r2SCAN+D4 run on Mg2Sb2S4BrCl (#8) finished: minimum optical phonon frequency ω_min at the Γ point (imaginary modes negative) = 46.37 cm-1, ⟨ε∞⟩ = 6.221, long-wavelength refractive index n∞ averaged over polarisation directions = 2.494
HSE run on Cu2CdSnSe3Te (#8), (010) biaxial strain, ε = -1.5% finished: atomic volume = 26 A^3/atom
GGA-PBEsol run on rhombohedral aluminum carbide, under uniaxial strain of -3% in the [1-100] direction finished: atomic volume = 11 A^3/atom; vs expt.: unstrained Al4C3 (R-3m): volume 11.42 Å³/atom (diffraction)
r²SCAN run on L12 TiIr3 (Pm-3m) finished: B0 = 321 GPa